Computed values

Calculations on Cu11Mn3 (space group C2/m) with SevenNet-l3i5 (machine-learned potential) yield an atomic volume of 12 Å3/atom.
In experiments on BaTi2O5 (C2/m) at ambient pressure, the volume is 12.68 Å³/atom (diffraction). Calculations on BaTi2O5 (space group C2/m) (at 4 GPa) with PBEsol yield an atomic volume of 12 Å3/atom.
With PET-OMat-S (machine-learned potential), we obtain for Cu3NiPdSc (space group R3m) ((0001) in-plane biaxial strain of +1%) an atomic volume of 14 Å3/atom.
Calculations on ZrMnZn3Hg (space group R3m) with PET-OMat-S (machine-learned potential) yield an atomic volume of 17 Å3/atom.